Simulation summary

orthorhombic barium silicide (uniaxial strain ε = -3% along [010]) was studied in HSE06, where its computed smallest direct gap equals 1.500 eV. In experiments on BaSi2 (Pnma), the smallest direct gap is 1.39 eV (film, 500 nm, 295 K, direct absorption edge from photocurrent spectrum).

Ag2CuVTe4 (space group P-42m) was studied in r2SCAN, where its computed smallest direct gap equals 0.848 eV.

Within r²SCANh, S₃Se₄Sn₂TeTi₂ (space group P1, #1) is found to have a computed band gap of 1.26 eV.

chalcopyrite magnesium germanium diphosphide was studied in r2SCAN, where its lattice constant a equals 5.757 Å, its lattice constant c equals 10.62 Å, its density equals 3.000 g/cm³, its mean distance to the nearest neighbour equals 2.382 Å and its mean distance from Mg to its 4 nearest neighbours equals 2.536 Å. In experiments on MgGeP2 (sphalerite, F-43m), the density is 2.92 g/cm³ (298 K, X-ray).